DFT results

At the HSE06 level, Sr2SeF2 (space group P-3m1, No. 164) shows an energy of formation of -3.30 eV/atom.

According to r2SCAN+rVV10, InBr (indium monobromide) (space group Cmcm, No. 63) has a volume of 31.1 Å³/atom. When it is measured, the volume is 32.67 Å³/atom (diffraction).

According to r2SCAN, sulvanite-type Cu3TaS4 (space group P-43m) has an energy of formation of -0.73 eV/atom.

According to r2SCAN, La6TcO12 (space group R-3, No. 148) (remark: the magnetic order is undecided) has a largest atomic moment of 0.56 μB, a magnetisation of 0.04 T and a lead of parallel spins over the best other order of 0.1 meV per magnetic atom.

At the r2SCAN+U level, Cu(HSO4)2 (space group P21/c) (remark: the magnetic order is undecided) shows a net moment of 0.08 μB/atom.

At the r2SCAN level, Hf7Nb42Ge23 (space group Pm, No. 6) shows a shear modulus of 65 GPa and a Young's modulus of 172 GPa.

According to r2SCAN, Bi6UO12 (space group R-3, No. 148) has a net moment of 0.00 μB/atom.

According to PBEsol, the (10-10) surface of Hf5Ge3B (space group P63/mcm) has a work function of 4.48 eV.

According to r2SCAN+D4, AlSiTe3 (space group P-31m, No. 162) has a theoretical band gap of 1.44 eV.

At the r2SCAN level, the (211) facet of Ni4Zn5As4 (space group P-43m, No. 215) (no spin) shows a surface energy of 0.60 J/m2.

According to r2SCAN, Zr6Nb2O17 (space group C2) has a net moment of 0.00 μB/atom.

At the r2SCAN+rVV10 level, the (0001) facet of InNb2S4 (space group R-3m, No. 166) shows a surface energy of 0.22 J/m2.

According to r2SCAN+rVV10, Si2S3 (space group P-31m) (remark: no self-trapped carrier was found) has a hole self-trapping energy of 0.00 eV.

According to PBEsol, Mg26O25 (space group Pmmm, No. 47) has an energy of formation of -2.60 eV/atom.

According to r2SCAN, a neutral vacant Ga site (Va_Ga) in GdGaO3 (gadolinium orthogallate) (space group Pnma, No. 62) (Ga-rich) has a defect formation energy of 9.21 eV.

At the r2SCAN level, W18O53(O2) (space group P-1, No. 2) (remark: or more) shows a hole mass in the heaviest direction of 50 mₑ.

At the r2SCAN+rVV10 level, K2TiS3 (space group Cmcm, No. 63) shows a volume of 25.9 Å³/atom.

According to r2SCAN, Li3Co4Al5 (space group P4/mmm, No. 123) has an energy of formation of -0.37 eV/atom.

At the r2SCAN+rVV10 level, PaFe (space group Cmcm, No. 63) (no spin) shows a density of 13.54 g/cm³, a cohesive energy of 5.91 eV/atom and a states at Fermi level of 0.766 per eV per atom.

At the r2SCAN+rVV10 level, dhcp lanthanum metal (space group P6_3/mmc, No. 194) shows a magnetisation of 0.00 T and a size of the spin polarisation at Fermi level of 0.00 %.

At the r2SCAN level, Pt4SnSb3 (space group P6_3/mmc, No. 194) shows a theoretical band gap of 0.00 eV.

At the r2SCAN level, BaBiO2Cl (space group Cmcm) shows a bulk modulus of 42 GPa.

At the r2SCAN level, NaNbN2 (space group I-42d, No. 122) shows a shear modulus of 35 GPa and a Young's modulus of 90 GPa.

According to r2SCAN, K2BaAl3Si3 (space group P6_3/mcm, No. 193) has a bulk modulus of 42 GPa.